Calculations on ordered HfCuGe0.5Si0.5Sb (P-4m2) with r2SCAN yield a bulk modulus B of 110 GPa. With optB88-vdW, we obtain for NbSi (niobium silicide) (Cmmm) (remark: doubtful: it includes the strain energy of another functional's geometry) an E_form of -0.21 eV atom⁻¹. Calculations on CaGa2Se2Te2 (Cccm) (+3.6% biaxial strain in the (001) plane, other dimensions held) with r2SCAN yield an electron effective mass m* of 0.38 m₀. Calculations on Sr3Lu4O9 (R3) with PBEsol yield a volume per atom of 15.2 Å³ per atom. With PBEsol, we obtain for the Fe-Co-Pt compound FeCo3Pt (P21/m) (-0.75% biaxial strain in the (001) plane) a net magnetic moment μ of 1.58 μB per atom. With PET-OMat-S (machine-learned potential), we obtain for the Mn-Co-Al compound MnCo5Al6 (Cmmm) an E_form of -0.53 eV atom⁻¹. Calculations on chalcopyrite AgAlSe2 (-1% biaxial strain in the (001) plane) with HSE06 yield a calculated energy band gap of 2.34 eV. Experiment gives unstrained AgAlSe2 (I-42d) a band gap of 2.55 eV. With SevenNet-l3i5 (machine-learned potential), we obtain for Y6O3N2 (C2/m) a bulk modulus B of 133 GPa. Calculations on the Cr-Fe-Ga compound CrFe5Ga2 (I4/mmm) with PBEsol yield a volume per atom of 11.1 Å³ per atom. Calculations on FrAgSnCl2F4 (C2) (-0.8% biaxial strain in the (001) plane) with r2SCAN (remark: doubtful) yield a direction-averaged hole mass m_h (harmonic mean) of 6.463 m₀. With PBEsol, we obtain for CdBe7S5Se3 (P3m1) an E_form of -0.87 eV atom⁻¹. Calculations on the Fe-Co-In compound FeCoIn (P3m1) with PBEsol yield a theoretical density of 9.397 g/cc, an avg. NN distance r_NN of 2.545 Å, an a-axis length of 4.208 Å, a length of lattice vector c of 5.291 Å and an average distance from the In site to the atoms in its nearest-neighbour shell of 2.722 Å. Calculations on CaLa2HfO6 (calcium lanthanum hafnium oxide) (R-3) with HSE06 yield a theoretical density of 6.690 g/cc, an avg. NN distance r_NN of 2.153 Å, an a-axis length of 5.961 Å, a length of lattice vector c of 14.34 Å and a ⟨d⟩ from the Hf site to its 6 NNs of 2.075 Å. Calculations on Sc2VAsO8 (Amm2) with HSE06+BSE yield a lowest direct exciton binding energy of 1.212 eV, an E_X (lowest bright state) of 3.674 eV and a refractive index at λ = 589 nm from the Bethe–Salpeter equation of 2.084. Calculations on the Mo-Ni-Al compound MoNi5Al4 (P4/mmm) (+1.5% biaxial strain in the (001) plane, other dimensions held) with PBEsol yield a DOS within ~0.2 eV of E_F of 0.633 states/eV per atom, an E_strain of 6.025 meV atom⁻¹ and an average in-plane normal stress (+ tensile, − compressive) of 5.600 GPa. With r2SCAN, we obtain for ordered HfSe0.5S0.5 (P-3m1) a DOS within ~0.4 eV of E_F of 0.323 states/eV per atom.